DFT results

| compound | symmetry | system | theory | remark | result | experiment |
|---|---|---|---|---|---|---|
| Sr₄Bi₂O | I4/mmm, No. 139 | (100) facet, d_slab = 7.6 Å | PBE | - | surface energy γ 0.72 J/m² | - |
| corundum-type gallium(III) oxide | - | (0001) facet, d_slab = 11.2 Å | HSE06@PBE | - | CBM depth below vacuum 3.65 eV | Ga2O3 (C2/m): electron affinity 4 eV (approximate) |
| SiO2 | C2221 | - | PBEsol | doubtful: it includes the strain energy of another functional's geometry | E_f -2.87 eV per atom | SiO2 (α-quartz): formation enthalpy -910.7 kJ/mol, or -3.146 eV/atom (298 K, assessed for consistency with phase equilibria) |
| PtSTe | P63mc | sheet, 5 layers | PBE+D3(BJ) | - | calculated Eg 0.00 eV | - |
| PbC2O4 | P-1 | sheet, 1 layer | PBE | - | CBM depth below vacuum 2.83 eV | - |
| SnSi2 | P-3m1 | - | PBE | - | cell parameter a 4.153 Å; unit-cell parameter c 10.14 Å | - |
| beta-Si3N4 | P63/m | - | HSE06@PBE | - | calculated widest DOS gap near the Fermi level EF 5.880 eV; calculated energy of the lowest unoccupied state relative to the highest occupied state 5.880 eV | Si3N4 (amorphous): band gap 5.0 eV (298 K) |
| Mn₃Fe₄ | R-3m, No. 166 | (0001) facet, d_slab = 5.6 Å | optB86b-vdW | doubtful | net spin moment 0.36 μB/atom | - |
| α-germanium monoselenide | Pnma, No. 62 | isolated sheet, 2L | LDA | - | VBM depth below vacuum 4.81 eV | GeSe (orthorhombic (GeS-type, Pnma)): ionisation energy 5.47 eV (photoemission) |
| graphite (carbon) | P6₃/mmc, No. 194 | O substitutional (site 1 of 2), (0001)-oriented, in-plane biaxial strain of +3%, 1 of 48 sites doped | rVV10 | - | cell parameter a 2.544 Å; unit-cell parameter c 6.730 Å | - |
| LiGaS2 | R3m | - | r²SCAN | - | calculated Eg 1.59 eV | LiGaS2 (orthorhombic Pna21): band gap 4.15 eV (single crystal, optical absorption) |
| B2 CoFe | Pm-3m, No. 221 | neutral Fe monovacancy, in the cobalt-rich limit, using a cell of 32 atoms | PBEsol | - | ΔEf 1.67 eV | - |
| ruthenium metal | - | (0001) facet, d_slab = 8.6 Å | PBEsol | doubtful: it includes the strain energy of another functional's geometry | surface energy γ 3.12 J/m² | - |
| Ag₄GeCS₆ | Cm, No. 8 | (010) facet, d_slab = 5.9 Å | r²SCAN | - | VBM depth below vacuum 5.61 eV | - |
| YHf₃ | Imm2, No. 44 | - | PBEsol | - | N(E) within ~0.4 eV of EF 0.933 states/eV per atom; orientationally averaged unscreened plasma frequency 3.175 eV; direction-averaged ρλ 19.54 10⁻¹⁶ Ω m²; ΔE_mix vs. P63/mmc Y and P63/mmc Hf 105.9 meV/atom | - |
| Sb2S3 | - | I substituting for S (6-fold site) in a sheet, under -0.5% of biaxial strain in its plane, 8.33% I | PBEsol | - | thickness between the outermost atoms 7.334 Å; mean dopant–neighbour distance over the 6 closest atoms 3.153 Å; per-atom area change ΔA/A0 0.000 % | - |
| ordered Al₀.₂₅In₀.₇₅Sb₀.₇₅As₀.₂₅ | R3m, No. 160 | - | PBEsol | - | V/N 31.5 Å³ per atom | - |
| HfZrCN | R3m, No. 160 | - | PBEsol | - | N(E) within ~0.2 eV of EF 0.245 states/eV per atom; mean Fermi speed 8.491 10⁵ m/s | - |
| NaMnP | P4/nmm, No. 129 | - | PBE | - | N(E) within ~0.2 eV of EF 0.519 states/eV per atom; degree of spin polarisation around EF -34.22 %; highest spin moment of any atom 1.361 Bohr magnetons | ordered moment 3.63 μB (for Mn, at 15 K, by neutron diffraction) |
| rutile stannic oxide | - | neutral Sn monovacancy, in the tin-rich limit, using a cell of 24 atoms | MACE-MPA-0 (machine-learned potential) | - | ΔEf 11.74 eV | - |
| ordered In₀.₈Ga₀.₂Sb | Imm2, No. 44 | - | PET-MAD-S 1.6 (machine-learned potential) | - | lowest optical phonon frequency at Γ (imaginary shown as negative) 38.72 cm^-1 | - |
| MnGa | - | (110)-oriented film, ≈9-Å-thick layer, film plane {100} in the underlying cubic frame, outermost Ga exchanged for Sn | revPBE | - | N(E) within ~0.2 eV of EF 0.516 states/eV per atom; degree of spin polarisation around EF -19.35 %; highest spin moment of any atom 2.565 Bohr magnetons | - |
| Ag2HgSiTe4 | I-42m | - | r²SCAN | - | E_f -0.14 eV per atom | - |
| LiH | Fm-3m | (001) surface, 16.1 Å film | PBE0@PBE | - | calculated Eg 3.91 eV | - |